First-principles data

Formula	Symmetry	System	Method	Remark	Result	experiment
rhombohedral ordered Si0.5Ge0.3Sn0.2	R3m, no. 160	substitutional Mn on the Si site (site 2 of 5), 20% Mn	PBEsol	-	density of states within about 0.4 eV of the Fermi level 0.346 states/eV per atom	-
monoclinic ordered Ge1.5Sn0.5SiN4	Pm, no. 6	-	PET-OMat-S (machine-learned potential)	-	bulk modulus 165 GPa	-
Heusler VCo2Sn	-	(1 1 0) facet, 8.4 Å film	LDA	-	work function 4.76 eV	-
zinc-blende CdTe	F-43m	(110) surface, 4.7 Å film	revPBE	-	electron affinity 3.34 eV	CdTe (F-43m): electron affinity 4.28 eV
trigonal C1 V2	P-3m1, no. 164	-	PBEsol	-	lattice constant a 2.859 Å; lattice constant c 4.478 Å	a = 2.9, c = 4.587 Å (Mo2C type)
K2O6BrCl	R3m	Se substituting for Cl, 1 in 4	LDA	doubtful: it includes the strain energy of another functional's geometry	substitution energy -0.83 eV	-
orthorhombic ordered Sb0.5PAs0.5Ga	Imm2, no. 44	-	PBE	-	density of states within about 0.2 eV of the Fermi level 0.156 states/eV per atom	-
CdP2SnS6	R-3	sheet, 2 layers	HSE06@PBE	-	electron affinity 3.68 eV	-
orthorhombic Al1 B2 P3	Cmc21, no. 36	substitutional Hg on the Al site, 1 in 12	PBE	doubtful	net spin moment of the cell 0.249 μB; largest spin moment on one atom 0.019 μB	-
Ga1 P1	-	(110) thin film, about 12 Å thick, with As for the outermost P	PBE	-	ionization potential 5.04 eV	-
monoclinic Al2 As5 Ga4 N1	Pm, no. 6	-	PET-OMat-S (machine-learned potential)	-	volume 21.0 Å³ per atom	-
triclinic Hf1 N6 Zr5	P-1, no. 2	substitutional Ti on the Zr site (site 2 of 3), 1 in 10	PBE	-	density of states within about 0.4 eV of the Fermi level 0.326 states/eV per atom	-
Rb2ZnNiCl6	P-3	-	LDA	-	largest spin moment on one atom 1.382 μB	-
trigonal C2 Mo3 N2 Ti1	P-3m1, no. 164	-	PBE	-	density of states within about 0.4 eV of the Fermi level 0.371 states/eV per atom	-
α-CaF2	-	-	PBEsol	-	calculated widest gap near the Fermi level 7.204 eV; calculated gap between filled and empty levels 7.204 eV	band gap 12.2 eV
TiTaV2O8	P2/m	-	PBEsol	-	density 6.052 g/cm³; mean distance to the nearest neighbour 1.935 Å; lattice constant a 4.617 Å; lattice constant b 2.954 Å; lattice constant c 9.229 Å; β of the conventional cell 90.48 °	-
HfTa2C3	P-3m1	-	MACE-MPA-0 (machine-learned potential)	-	lowest optical phonon at the zone centre (negative if imaginary) 100.8 cm⁻¹	-
monoclinic S2 Se2 Sn1 Zr1	Pm, no. 6	neutral S on the Se site (next to 2 Sn and 1 Zr), 24-atom cell	PBE+D3(BJ)	doubtful	density of states within about 0.4 eV of the Fermi level 0.171 states/eV per atom	-
rhombohedral ordered InP0.5Sb0.5	R3m, no. 160	(11-20) facet, 6.6 Å film	PBEsol	-	ionization potential 4.87 eV	-
cubic BaF2	Fm-3m, no. 225	-	LDA	-	volume 18.5 Å³ per atom	volume 19.86 Å³/atom (diffraction)
monoclinic Ag2 In1 Sn1	P21/m, no. 11	(0 1 0) facet, 9.8 Å film	PBEsol	-	density of states within about 0.2 eV of the Fermi level 0.388 states/eV per atom	-
orthorhombic Ge1 Pd1 Pt1 Si1	Pmn21, no. 31	(1 0 0) facet, 3.6 Å film	PBEsol	-	density of states within about 0.2 eV of the Fermi level 0.607 states/eV per atom	-
triclinic Be4 La2 O10 Sc1 Y1	P1, no. 1	-	LDA	doubtful	mean electron effective mass 2.63 electron masses	-
orthorhombic Ta1 Ti1	Cmmm, no. 65	(0 1 0) facet, 11.5 Å film	PBEsol	-	density of states within about 0.2 eV of the Fermi level 1.800 states/eV per atom	-
HfZrS4	P21/m	(010) surface, 3.8 Å film	HSE06	-	electron affinity 4.28 eV	-
In4AlGaP4As2	Cm	-	PBE	-	hole mass (harmonic mean over directions) 0.096 m_e; energy of mixing from In2GaP2As and In2AlP2As in the Cm structure -2.580 meV/atom	-
Cd2Mn3Te5	Cm	Se substituting for Te (site 4 of 5), 1 in 15	r2SCAN	not the ground state; doubtful: it includes the strain energy of another functional's geometry	substitution energy -0.47 eV	-
rutile GeO2	P42/mnm	neutral Ge vacancy, 24-atom cell, O-rich	PBE	-	formation energy 6.19 eV	-
monoclinic ordered Hf0.5Ti0.5SeTe	P2/m, no. 10	-	r2SCAN+rVV10	doubtful: it includes the strain energy of another functional's geometry	formation energy -1.14 eV per atom	-
monoclinic As1 B2 N1	Pm, no. 6	neutral As vacancy (site 1 of 3), 24-atom cell	PBEsol	-	density of states within about 0.4 eV of the Fermi level 0.209 states/eV per atom	-
monoclinic Pt1 S2 Se2 Sn1	P2/m, no. 10	isolated sheet, 1 layer	HSE06@PBE	-	calculated band gap 1.45 eV	-
monoclinic ordered In0.375Al0.625P	Cm, no. 8	substitutional Hg on the Al site (site 4 of 5), 1 in 10	PBEsol	-	substitution energy 2.10 eV	-